Simulation summary

BaZnTiSe₄ [P4/nbm]
functional: PBEsol
remark: without LO-TO splitting
highest phonon wavenumber at q = 0 (without LO–TO splitting): 349 cm^-1

Sn₂Pt₃S₂Se₈ [P3m1]
functional: r2SCAN+D3(BJ)
cell length a: 3.730 Å
c: 27.89 Å

La₂FeZnC [P4/mmm], Zn-site Ga, 25% Ga-doped
functional: r²SCAN
remark: doubtful: the cells may be in different spin or electronic states, so their differences needn't come from the stated change
avg. dopant–NN distance (8 neighbors): 3.252 Å

NiAl₂, (100)-oriented slab, approximately 13 Å thick, {111} in cubic notation, with silicon replacing the outermost aluminum
functional: LDA
computed band gap E_g: 0.00 eV

Ta₄CN [C2/m], (0 1 0) facet, 7.7 Å thick layer
functional: r²SCAN
average nearest-neighbour interatomic distance: 2.110 Å
geometric slab thickness excluding atomic radii: 6.148 Å
minimum interatomic distance: 2.048 Å

Mn2CoPd2Ni3 [Pmm2], neutral Mn vacancy (next to 2 Co, 4 Ni and 6 Pd), 32-atom cell
functional: PBEsol
electronic DOS in a window of about ±0.4 eV centered on the Fermi energy: 1.286 states/eV per atom
spin polarisation in the vicinity of the Fermi level: 0.07 %
total spin moment per cell: 36.94 μB
highest spin moment of any atom: 3.435 μB

Cs₃Ag₃P₂ [R3̄m], Ag-site Mg, site fraction 1/12
functional: PET-OMat-S (machine-learned potential)
substitution energy: 0.14 eV

ZrTiAs₂ [R3m], neutral As on the Zr site, pure-element reservoirs, 28-atom supercell
functional: PBEsol
E_f: 3.10 eV

La2Co4Ge3As [P4mm], neutral Ge-on-Co antisite (next to 2 As and 2 Ge), 30-atom cell, from the pure elements
functional: PET-OMat-S (machine-learned potential)
E_f: 1.43 eV

Pt7SnSb2 [I4/mmm]
functional: PET-OMat-S (machine-learned potential)
Hill shear modulus: 47.91 GPa
E_Hill: 130.8 GPa
C11: 210.4 GPa
C12: 152.4 GPa
C13: 130.6 GPa
C33: 208.9 GPa

FeAl₆ [Cmcm], Al-site Ni (site 3 of 3), site fraction 1/24
functional: HSE06
substitution energy: -0.38 eV

16H polytype of cadmium diiodide [P6₃mc], two-dimensional crystal, layer count 2
functional: rVV10
ionization potential (IP): 6.39 eV

CoNi4Cu [P4/mmm]
functional: r²SCAN
lowest Γ-point phonon frequency excluding acoustic modes (imaginary reported as negative): 109.1 cm^-1

SrPtZn [P4/nmm], (1 0 0) facet, 6.5 Å thick layer
functional: PBEsol
surface energy: 0.91 J/m²

PtSe2 [Pa-3]
functional: PBEsol
bulk modulus B: 130 GPa

Sr₂AuCu [P2₁/m], (0 1 0) facet, 8.9 Å thick layer
functional: r²SCAN
surface energy: 0.64 J/m²

BaCuBiTe₃ [P1̄]
functional: HSE06
computed largest energy gap near the Fermi level: 1.179 eV
computed ε(lowest unoccupied) − ε(highest occupied): 1.179 eV

WPt₂Cu [P4/mmm], neutral O in an interstitial position, pure-element reservoirs, 32-atom supercell
functional: N12
remark: doubtful: it includes the strain energy of another functional's geometry
E_f: 1.39 eV

CaIrO3 [Cmcm], Se substituting for O (4-fold site), 1 in 18
functional: SevenNet-l3i5 (machine-learned potential)
substitution energy: 4.61 eV

InAs (indium monoarsenide), In-site Hf, site fraction 1/27
functional: optB88-vdW
computed ε(lowest unoccupied) − ε(highest occupied): 0.000 eV

HgZn₂S₂Te [Imm2], (1 0 0) facet, 6.0 Å thick layer
functional: r²SCAN
computed E_g (direct): 1.923 eV

TiAl [Pmma], Mo substituting for Ti (next to 6 Al and 6 Ti), 1 in 16
functional: HSE06
electronic DOS in a window of about ±0.4 eV centered on the Fermi energy: 0.680 states/eV per atom

TiWO₅ [Cm], (0 1 0) facet, 3.8 Å thick layer
functional: HSE06
computed band gap E_g: 4.27 eV

CdHg3Mg4S2Se6 [Cm]
functional: PBEsol
volume per atom: 26.6 Å^3/atom

SeS (selenium monosulfide) [P2₁2₁2₁], S-site As (site 2 of 2), site fraction 1/16
functional: HSE06+D3(BJ)
substitution energy: 0.80 eV

delta-yttrium(II) hydride [Fm3̄m]
functional: MACE-MPA-0 (machine-learned potential)
bulk modulus B: 94 GPa
lab value: bulk modulus = 85.34 GPa (polycrystal, resonant ultrasound spectroscopy)

Pt₅In, (010)-oriented slab, t ≈ 12 Å, outermost Pt atoms replaced with Cu
functional: PBEsol
electronic DOS in a window of about ±0.2 eV centered on the Fermi energy: 0.473 states/eV per atom

stannite Cu₂HgSnSe₄ [I4̄2m], Sn-site B, site fraction 1/4
functional: r2SCAN+D3(BJ)
computed ε(lowest unoccupied) − ε(highest occupied): 0.000 eV

Zr4AsN2S [P-6m2], neutral N interstitial, 32-atom cell
functional: HSE06
electronic DOS in a window of about ±0.4 eV centered on the Fermi energy: 0.333 states/eV per atom

ZnSiO₃ (zinc metasilicate) [Pnma], (1 0 0) facet, 9.8 Å thick layer
functional: r²SCAN
ionization potential (IP): 6.62 eV

Sc₃Ir₂Ga₄ [C2/m], (0 0 1) facet, 13.9 Å thick layer
functional: HSE06
electronic DOS in a window of about ±0.2 eV centered on the Fermi energy: 0.419 states/eV per atom

YRhZn [P31m], neutral Zn on the Y site, periodic cell with 27 atoms
functional: r²SCAN
electronic DOS in a window of about ±0.4 eV centered on the Fermi energy: 0.462 states/eV per atom